How well do first-principles methods describe BaMnSnSe4 (Fdd2)?

Density. Calculations give 4.88 g/cm³ with r2SCAN+rVV10. In the lab it is 4.887 g/cm³ (orthorhombic, calculated from X-ray cell).

Volume. Calculations give 30.44 Å³/atom with r2SCAN+rVV10. In the lab it is 30.43 Å³/atom (298 K, diffraction).